First-principles data

LAK gives B1 yttrium antimonide a volume of 31.1 Å³/atom. In the lab, YSb (Fm-3m) shows a volume of 29.28 Å³/atom (diffraction).

GGA-PBE gives CaPdBr₆ in R3̄ an elastic constant C13 of 18.55 GPa, an elastic constant C33 of 39.58 GPa, an elastic constant C44 of 12.45 GPa, a Poisson's ratio (Hill average) of 0.306, a longitudinal speed of sound in a polycrystal of 2.715 km/s and a transverse speed of sound in a polycrystal of 1.437 km/s.

GGA-PBEsol predicts that MnCoPdNi in Pmm2 ((001) plane strained biaxially by +4.5%, remaining dimensions unchanged) has a mean distance to the nearest neighbour of 2.485 Å, a shortest distance from Mn to its first shell of neighbours of 2.443 Å and a longest distance from Mn to its first shell of neighbours of 2.758 Å.

DFT-LDA gives NaCl-type lithium hydride a computed band gap of 2.64 eV.